First-principles data

With DFT-PBEsol, we obtain for a (0 1 0)-oriented surface of orthorhombic ZrRuP (zirconium ruthenium phosphide) [Pnma] (7.7 Å thick layer) a density of states N(E) averaged over approximately E$_F$ ± 0.2 eV of 0.714 states/eV per atom. With PBE+D3(BJ), we obtain for the neutral Ga self-interstitial in trigonal GaInN$_2$ [P3m1] (supercell size: 48 atoms, reference: pure elements) (remark: doubtful: it includes the strain energy of another functional's geometry) a formation energy E$_f$ of 5.2 eV. Calculations on orthorhombic CoNiSi$_2$(1 1 0) [Pmc2$_1$] (11.0 Å thick layer) with DFT-PBEsol yield an electron work function of 4.6 eV. Calculations on neutral Ga on the Al site in trigonal AlAs$_3$GaIn [P3m1] (supercell size: 24 atoms, reference: pure elements) with rVV10 (remark: doubtful: it includes the strain energy of another functional's geometry) yield a formation energy E$_f$ of 0.4 eV. With DFT-PBEsol, we obtain for tetragonal BGeLiO$_4$(1 0 0) [I$\bar{4}$] (6.8 Å thick layer) a computed smallest valence-to-conduction band gap at the same k-point of 2.494 eV. With HSE06@PBE, we obtain for a 2D sheet of rhombohedral BiSSbTe$_2$ [R3m] (2-layer-thick film) (remark: doubtful) an electron affinity χ of 3.8 eV. Calculations on bcc tantalum(1 1 0) (11.6 Å thick layer) with spline MEAM (force field) yield a γ$_{surf}$ of 2.8 J m-2. Experimentally, Ta (Im-3m) has a mean surface energy of 2.5 J/m² (solid at melting point). Calculations on orthorhombic PbSn(0 0 1) [Pmma] (13.4 Å thick layer) with WC yield an electron work function of 4.1 eV. Calculations on monoclinic Cd$_3$SeTe$_2$ [Cm] with PBE+D3 yield a computed electronic band gap of 0.4 eV. With DFT-PBEsol, we obtain for monoclinic Co$_3$Ni$_2$Si$_{10}$(1 0 0) [C2/m] (10.9 Å thick layer) a density of states N(E) averaged over approximately E$_F$ ± 0.2 eV of 0.380 states/eV per atom. Calculations on the (001) surface of rock-salt TiC [Fm-3m] (6.4 Å film) with DFT-PBE yield a density of states N(E) averaged over approximately E$_F$ ± 0.2 eV of 0.194 states/eV per atom. Calculations on a (1 0 0)-oriented surface of triclinic CuV$_2$O$_6$ (copper metavanadate) [P$\bar{1}$] (10.4 Å thick layer) with DFT-PBEsol yield a total magnetic moment per atom of 0.1 μ_B/atom. Calculations on a neutral Li interstitial in SnGe3Si8 [P3m1] (36-atom cell, from the pure elements) with DFT-PBE yield a formation energy E$_f$ of 0.3 eV. Calculations on Tl substituting for Sn (next to 4 Ge) in trigonal GeSiSn [P3m1] (1/8 substitution) with DFT-PBEsol (remark: doubtful) yield a substitutional energy of 0.8 eV. Calculations on the (001) surface of Ti4VN5 [Immm] (14.8 Å film) with DFT (LDA) yield a density of states N(E) averaged over approximately E$_F$ ± 0.2 eV of 0.483 states/eV per atom. With DFT-PBE, we obtain for hexagonal NaNbS$_2$(10$\bar{1}$0) [P6$_3$/mmc] (8.9 Å thick layer) an electron work function of 4.0 eV. With DFT-PBEsol, we obtain for orthorhombic AlGaScTa(1 1 0) [Pmm2] (7.1 Å thick layer) an electron work function of 4.1 eV. With optB88-vdW, we obtain for a neutral Si vacancy in GeSiCSn [R3m] (under -2% of biaxial strain in the (0001) plane (on the ordered crystal's own axes), 28-atom cell, from the pure elements) (remark: doubtful: it includes the strain energy of another functional's geometry) a formation energy E$_f$ of 1.5 eV. Calculations on rhombohedral FeCl$_2$ (ferrous chloride) [R$\bar{3}$m] with SCAN yield a density of states N(E) averaged over approximately E$_F$ ± 0.2 eV of 0.667 states/eV per atom, an average band velocity magnitude at E$_F$ of 1.745 10⁵ m/s, a spin polarisation in the vicinity of the Fermi level of -100 % and a largest on-site spin moment of 3.525 μ_B. In the lab, it shows an ordered moment of 4.5 μB (rhombohedral, for Fe, neutron diffraction). With PW91, we obtain for cubic perovskite BaNbO3 [Pm-3m] a cell volume per atom of 14 Å3/atom. Experiment gives it a volume of 13.18 Å³/atom (diffraction). With HSE06+D3(BJ), we obtain for B substituting for Zn (site 3 of 3) in trigonal Hg$_3$S$_5$SeZn$_3$ [P3m1] (1/9 substitution) (remark: doubtful) a total spin moment m$_s$ of the cell of 0.000 μ_B and a largest on-site spin moment of 0.000 μ_B. With DFT-PBEsol, we obtain for In substituting for Bi (site 3 of 3) in CoBi3 [Pnma] (4.17% In) a density of states N(E) averaged over approximately E$_F$ ± 0.4 eV of 0.653 states/eV per atom. Calculations on cubic Ru$_3$Sb(1 1 1) [Pm$\bar{3}$m] (6.8 Å thick layer) with DFT-PBEsol yield a density of states N(E) averaged over approximately E$_F$ ± 0.2 eV of 1.587 states/eV per atom. Calculations on the (10-10) surface of Ga3PAs2 [P63mc] (6.8 Å film) with DFT-PBE yield a VBM depth below vacuum of 5.0 eV. Calculations on Ni substituting for Ag (site 1 of 3) in monoclinic Ag$_3$Cu$_3$Sn$_2$ [Pm] (x_Ni = 16.7%) with DFT-PBEsol yield a density of states N(E) averaged over approximately E$_F$ ± 0.4 eV of 0.282 states/eV per atom. Calculations on orthorhombic Cd$_4$S$_2$Se$_3$Zn(1 0 0) [Imm2] (4.2 Å thick layer) with optB88-vdW yield a VBM depth below vacuum of 5.9 eV. Calculations on monoclinic NbSSe$_3$Te$_4$W$_3$ [Pm] with optB88-vdW yield a cell volume per atom of 24 Å3/atom. Calculations on P substituting for Si (site 6 of 8) in GeSi4 [Cm] (1 in 24) with DFT-r2SCAN yield a substitutional energy of 0.4 eV. With DFT-PBEsol, we obtain for a (0001) slab of CoNi$_2$ (≈12-Å-thick layer, film plane {111} in the underlying cubic frame) a total magnetic moment per atom of 1.0 μ_B/atom. With DFT-PBEsol, we obtain for Cl substituting for Se in a sheet of Al2TeSe (1 in 9) a total spin moment m$_s$ of the cell of 1 μ_B and a largest on-site spin moment of 0.024 μ_B. Calculations on a neutral Si vacancy in TaSiC2 [P3m1] (36-atom cell) with vdW-DF-cx yield a density of states N(E) averaged over approximately E$_F$ ± 0.4 eV of 0.331 states/eV per atom. Calculations on the (110) surface of zinc-blende CuCl [F-43m] (7.5 Å film) with DFT-PBE yield an electron affinity χ of 3.9 eV.